Calculated properties

ZnSnBr6, freestanding sheet | RPBE+D3 | calculated band gap: 2.01 eV
tetragonal BaPbZr2O6 in P4mm | LDA | calculated smallest direct gap: 3.392 eV
rhombohedral BiAlO3 in R3m, [11-20] axis strained uniaxially by +0.75% | PBE | hole mass (harmonic mean over directions): 1.413 m_e | energy relative to the unstrained cell: 0.305 meV/atom | uniaxial stress, positive in tension: 1.310 GPa
Ga7AlP8 in P-4m2, on the lattice of Ga7AlAs8 | PBEsol | lowest optical phonon at the zone centre (negative if imaginary): 51.88 cm⁻¹
monoclinic Rh2NiCu2Al5 in C2/m | PBE (remark: doubtful: it includes the strain energy of another functional's geometry) | formation energy: -0.57 eV per atom
cubic SrZrO3 in Pm-3m, at 2.5 GPa | GW (G₀W₀@PBE) | calculated smallest direct gap: 5.250 eV
trigonal HfTiS2Se2 in P3m1 | PBE+D3(BJ) | volume: 21.2 Å³ per atom
layered hexagonal aluminium nitride, +1.5% biaxial strain parallel to (10-10), zero out-of-plane strain | GW (G₀W₀@PBE) | calculated band gap: 4.44 eV; vs observed: unstrained AlN (wurtzite, P63mc): band gap = 5.9 eV (300 K)
rhombohedral ordered In0.75Al0.25As in R3m, under biaxial strain of -0.8% in the (0001) plane | PET-MAD-S 1.6 (machine-learned potential) | volume: 26.7 Å³ per atom
orthorhombic CdSnSeTe in Pmm2, in the CdZnSeTe lattice | PET-OMat-S (machine-learned potential) | lowest optical phonon at the zone centre (negative if imaginary): -60.85 cm⁻¹
orthorhombic Rb7MnP4 in Pmn2_1 | PBE | largest spin moment on one atom: 2.130 μB
tetragonal RuSn2 in I4/mcm | PBEsol | volume: 19.2 Å³ per atom; vs observed: volume = 19.37 Å³/atom (diffraction)
rhombohedral Cs4CdNi3F12 in R-3m, under biaxial strain of +2.4% in the (0001) plane | PBEsol | largest spin moment on one atom: 1.673 μB | energy relative to the unstrained cell: 4.033 meV/atom | mean in-plane stress, positive in tension: 1.911 GPa
rock-salt SrSe in Fm-3m, +2% biaxial strain in the (001) plane | PBEsol | static dielectric constant: 12.4; vs observed: unstrained SrSe (Fm-3m): static permittivity = 8.5
AlB2-type zirconium boride | PBEsol | elastic constant C33: 453.6 GPa | elastic constant C44: 266.2 GPa | Poisson's ratio (Hill average): 0.134 | longitudinal speed of sound in a polycrystal: 9.632 km/s | transverse speed of sound in a polycrystal: 6.262 km/s | elastic Debye temperature: 946.1 K; vs observed: C33 = 436.1 GPa (single crystal, 300 K), C44 = 247.5 GPa (single crystal, 300 K), Poisson's ratio = 0.14 (298 K), Debye temperature = 585 K (calorimetric, low temperature, acoustic modes only convention, low-temperature heat capacity)
monoclinic TaNb2Se6 in C2/m, under biaxial strain of +3% in the (001) plane | PBEsol | calculated band gap: 0.00 eV
orthorhombic Li5PS4Cl2 in Amm2 | GW (G₀W₀@PBE) | calculated smallest direct gap: 4.755 eV
hexagonal nickel sulphide | PBE | lattice constant a: 3.451 Å | lattice constant c: 5.190 Å | density: 5.631 g/cm³ | mean distance to the nearest neighbour: 2.378 Å | shortest distance from S to its first shell of neighbours: 2.378 Å | longest distance from S to its first shell of neighbours: 2.378 Å; vs observed: a = 3.439, c = 5.348 Å (NiAs type, form stable above 485 C), density = 5.5 g/cm³ (NiAs type)
orthorhombic Nb2CuAl in Pmmm, under biaxial strain of -0.5% in the (001) plane | r2SCAN | lattice constant a: 2.816 Å | lattice constant b: 3.998 Å | lattice constant c: 5.563 Å | density: 7.327 g/cm³ | mean distance to the nearest neighbour: 2.757 Å | shortest distance from Al to its first shell of neighbours: 2.781 Å
tetragonal HfTlAlP2 in P-4m2 | PBE | density of states within about 0.2 eV of the Fermi level: 0.754 states/eV per atom
orthorhombic MnCoF2Cl2 in Cmmm | PBEsol | lowest optical phonon at the zone centre (negative if imaginary): 48.56 cm⁻¹
Ag2AsO3F in C2/c, -4.5% uniaxial strain along [100] | PBEsol | lattice constant a: 9.328 Å | lattice constant b: 5.521 Å | lattice constant c: 15.38 Å | density: 6.032 g/cm³ | mean distance to the nearest neighbour: 1.879 Å | shortest distance from Ag to its first shell of neighbours: 2.261 Å
trigonal Mg2Cd3Zn3O8 in P3m1, [0001] axis strained uniaxially by +1.2% | PBEsol | volume: 13.5 Å³ per atom
trigonal ZrSiC2 in P3m1 | PET-MAD-S 1.6 (machine-learned potential) (remark: doubtful: the cell is unstable against strain in DFT) | shear modulus (Hill average): 82.19 GPa | Young's modulus (Hill average): 211.4 GPa | elastic constant C11: 298.2 GPa | elastic constant C12: 88.05 GPa | elastic constant C13: 88.29 GPa | elastic constant C33: 362.2 GPa